When Pd₂Co₂GeSi in P6̄m2 is calculated with PET-OMat-S (machine-learned potential) (remark: not the ground state), the volume is 13.2 Å³ per atom.
We ran PET-MAD-S 1.6 (machine-learned potential) on Rb₂PtC₂ in P3̄m1 and found that its volume is 25.8 Å³ per atom. In experiments on it, the volume is 26.08 Å³/atom (diffraction).
When Sc₄MnRu₆Ge₆ in Im3̄m is calculated with PBE, the volume is 16.0 Å³ per atom.
When kesterite-type copper zinc tin selenide (-2.25% biaxial strain in the (001) plane) is calculated with r²SCAN, the volume is 22.7 Å³ per atom. Measurements on unstrained Cu2ZnSnSe4 (I-42m) find a volume of 22.93 Å³/atom (diffraction).